First-principles data

rutile MnF2 (space group P42/mnm)
functional: revPBE+D3
remark: D3 may have made this false
elastic constant C33: 147 GPa
elastic constant C44: 25.8 GPa
elastic constant C66: 65.8 GPa
experimental value: C33 = 169.1 GPa (single crystal, 200 K, ultrasonic velocity), C44 = 30.9 GPa (295 K, average of earlier room-temperature measurements), C66 = 67.7 GPa (rutile, single crystal, ultrasonic light diffraction)

Ni3TeO6 (nickel orthotellurate) (space group R3, rhombohedral)
functional: BLYP
spin moment of Ni: 1.49 μB
experimental value: ordered moment = 1.93 μB (for Ni, taken as equal on the three Ni sites, at 1.5 K, by neutron diffraction, on a powder)

rock-salt ZrN (space group Fm-3m)
functional: MACE-MPA-0 (a learned potential that was trained on PBE), at its own relaxed structure and not DFT's
formation energy: -1.7 eV/atom
experimental value: formation enthalpy = -87 kcal/mol (298 K)

ThOTe (thorium oxytelluride) (space group P4/nmm, tetragonal), with r2SCAN cell and atomic positions
functional: an optimally tuned hybrid with spin-orbit coupling
remark: it relaxed far from the starting structure
computed least direct gap: 1.35 eV
experimental value: optical gap = 1.45 eV (at an unstated temperature, by optical absorption, on a single crystal)

α-lithium oxide
functional: B3LYP
elastic constant C33: 219 GPa
elastic constant C44: 61.4 GPa
elastic constant C66: 61.4 GPa
experimental value: C44 = 67 GPa

L10 TiRh
functional: vdW-DF3-opt2
formation energy: -0.7 eV/atom
experimental value: TiRh (phase not stated): formation enthalpy = -143 kJ/mol (calorimetry at 1400 K, high-temperature mixing calorimetry)

gamma'-molybdenum monocarbide (space group P63/mmc, hexagonal)
functional: SCAN
lattice constant a: 3.009 Å
lattice constant c: 10.592 Å
experimental value: a = 2.932, c = 10.97 Å (γ′, hexagonal, x-ray diffraction)

ferberite (FeWO4) (space group P2/c)
functional: rev-vdW-DF2
volume: 11 Å³/atom
experimental value: volume = 11.25 Å³/atom (diffraction)

hafnium tin carbide MAX phase
functional: HSEsol
bulk modulus: 157 GPa
experimental value: bulk modulus = 169 GPa (MAX phase)

B6P (boron subphosphide) (space group R-3m, rhombohedral)
functional: LDA
volume: 8 Å³/atom

TiB (titanium monoboride) (space group Pnma, orthorhombic)
functional: r2SCAN-L
net magnetic moment: 0.0 μB/atom

rock salt strontium sulfide
functional: r2SCAN+rVV10
formation energy: -2.5 eV/atom
experimental value: formation enthalpy = -472.4 kJ/mol (298 K)

layered perovskite strontium orthotitanate
functional: rev-vdW-DF2
volume: 14 Å³/atom
experimental value: volume = 13.58 Å³/atom (diffraction)

hexagonal vanadium disilicide
functional: LDA
spin moment of V: 0.00 μB

Li2MoO4 (space group R-3)
functional: revPBE+D3
lattice constant a: 14.323 Å
lattice constant c: 9.569 Å
experimental value: a = 14.24 Å

Eu3In2P4 (space group Pnnm, orthorhombic)
functional: optB86b-vdW
computed band gap: 0.0 eV
experimental value: band gap = 0.45 eV (orthorhombic, 298 K)